{"formula": "C15 HoRh2", "xc": "MACE-MPA-0 (a learned potential that was trained on PBE), at its own relaxed structure and not DFT's", "ΔHf [eV per atom]": -0.76}
{"formula": "inverse Heusler Fe2CoSi", "sg": "No. 216", "xc": "HSE06+D3", "site-resolved spin magnetic moment of Fe [μB]": 3.00, "site-resolved spin magnetic moment of Co [μB]": 1.49}
{"formula": "orthorhombic BaZnF4 (barium zinc fluoride)", "sg": "No. 36", "xc": "r2SCAN+rVV10", "ΔHf [eV per atom]": -3.45}
{"formula": "CsCl-type HfCo", "xc": "vdW-DF-cx", "atomic volume [A^3/atom]": 15.1, "experimental value": "volume 15.84 Å³/atom (diffraction)"}
{"formula": "spinel cadmium selenochromite", "xc": "LAK", "magnetization M [μB/atom]": 0.86, "experimental value": "saturation moment per atom 0.8571 μB (powder, SQUID magnetometry at low temperature)"}
{"formula": "CdCl2-type nickelous chloride", "xc": "vdW-DF-cx", "ΔHf [eV per atom]": -0.75, "experimental value": "formation enthalpy -305.3 kJ/mol (298 K)"}
{"formula": "monoclinic LiCrGe2O6", "sg": "No. 14", "xc": "revPBE+D3", "theoretical band gap [eV]": 1.96}
{"formula": "zinc gallium oxide spinel", "xc": "r2SCAN", "remark": "without LO-TO splitting", "top zone-centre optical mode [1/cm]": 709, "experimental value": "highest zone-centre phonon 714 cm⁻¹ (Raman)"}
{"formula": "ilmenite-type nickel titanium trioxide", "xc": "r2SCANh", "ΔHf [eV per atom]": -2.63, "experimental value": "formation enthalpy -1202.4 kJ/mol (298 K)"}
{"formula": "xenotime YPO4", "sg": "I41/amd", "xc": "PBEsol", "ΔHf [eV per atom]": -3.12}
{"formula": "rock-salt silver monobromide", "xc": "r2SCAN0", "bulk modulus B0 [GPa]": 44, "experimental value": "bulk modulus 40.8 GPa (single crystal, 298 K, from single-crystal elastic constants)"}
{"formula": "skutterudite cobalt triarsenide", "xc": "rev-vdW-DF2", "bulk modulus B0 [GPa]": 117, "experimental value": "bulk modulus 101 GPa (skutterudite)"}
{"formula": "R-phase bismuth iron oxide", "xc": "vdW-DF-cx", "remark": "in its own antiferromagnetic order", "magnetization M [μB/atom]": 0.00, "experimental value": "BiFeO3 (perovskite): saturation moment per atom 0.01 μB (in a saturating field, 5 K, weak ferromagnetism of canted antiferromagnet, epitaxial film, SQUID magnetometry)"}
{"formula": "hexagonal cadmium(II) selenide", "xc": "rev-vdW-DF2", "bulk modulus B0 [GPa]": 48, "experimental value": "bulk modulus 53 GPa"}
{"formula": "La4FeSb2Se10", "sg": "Pbcm", "xc": "r2SCAN+D3", "remark": "D3 may have made this false; in its own antiferromagnetic order", "magnetization M [μB/atom]": 0.00}
{"formula": "BeTe", "sg": "F-43m", "xc": "SCAN", "ΔHf [eV per atom]": -0.44}
{"formula": "cubic Cs2AgBiBr6 (caesium silver bismuth bromide)", "sg": "No. 225", "xc": "HSE06", "a [Å]": 11.409, "experimental value": "a = 11.271 Å"}
{"formula": "lillianite (Pb3Bi2S6)", "xc": "SCAN", "atomic volume [A^3/atom]": 26.1, "experimental value": "volume 25.89 Å³/atom (diffraction)"}
{"formula": "orthorhombic Cs2CuCl4 (caesium tetrachlorocuprate)", "sg": "No. 62", "xc": "SCAN", "theoretical smallest valence-to-conduction band separation at the same k-point [eV]": 1.11}
{"formula": "orthorhombic thallium mercury chloride (TlHgCl3)", "sg": "No. 62", "xc": "revPBE", "remark": "it relaxed far from the starting structure", "atomic volume [A^3/atom]": 43.6}
{"formula": "cubic strontium titanium trioxide", "xc": "r2SCAN+rVV10", "C33 [GPa]": 364, "C44 [GPa]": 124, "C66 [GPa]": 124, "experimental value": "C44 124 GPa (single crystal)"}
{"formula": "orthorhombic LiInS2 (lithium indium disulfide)", "sg": "No. 33", "xc": "r2SCAN", "atomic volume [A^3/atom]": 22.9, "experimental value": "volume 22.43 Å³/atom (diffraction)"}
{"formula": "orthorhombic potassium silver vanadium sulfide (K2AgVS4)", "sg": "No. 70", "xc": "PBE+U", "atomic volume [A^3/atom]": 27.4, "experimental value": "volume 26.18 Å³/atom (diffraction)"}
{"formula": "CrVO4-type indium orthovanadate", "xc": "HSE06+D3", "theoretical band gap [eV]": 4.85}
{"formula": "rock-salt BaSe", "sg": "Fm-3m", "case": "on the r2SCAN+rVV10 structure", "xc": "r2SCAN with spin-orbit coupling, by independent particles and with the shift to HSE06's gap, at 589 nm", "optical refractive index": 2.31, "linear birefringence": 0.000, "experimental value": "refractive index 2.268 (cubic, at 589 nm, 298 K)"}
{"formula": "TiN (titanium(III) nitride)", "xc": "PBE+D3", "remark": "the same as its TO mode, since it is a metal in this method", "zone-center LO phonon frequency [1/cm]": 538}
{"formula": "pyrite-type rhodium diselenide", "xc": "HSE06+D3", "magnetization M [μB/atom]": 0.29}
{"formula": "B2 ScRh", "xc": "PET-OMat (a learned potential that was trained on PBE), at its own relaxed structure and not DFT's", "atomic volume [A^3/atom]": 16.9, "experimental value": "volume 16.45 Å³/atom (diffraction)"}
{"formula": "B1 strontium monosulfide", "xc": "r2SCAN", "a [Å]": 6.043, "experimental value": "a = 6.02 Å (298 K)"}
{"formula": "defect chalcopyrite CdIn2Te4", "sg": "I-4", "case": "on the r2SCAN+rVV10 structure", "xc": "r2SCAN0", "theoretical smallest valence-to-conduction band separation at the same k-point [eV]": 2.53, "experimental value": "smallest direct gap 1.25 eV (293 K, unpolarized, optical absorption)"}
{"formula": "TbB4", "sg": "P4/mbm", "xc": "vdW-DF-cx", "bulk modulus B0 [GPa]": 184, "experimental value": "bulk modulus 176.1 GPa (powder, 295 K, diamond-cell XRD to 10 GPa)"}
{"formula": "orthorhombic La4FeSb2S10", "sg": "No. 57", "xc": "PBE0", "remark": "in its own antiferromagnetic order", "magnetization M [μB/atom]": 0.00}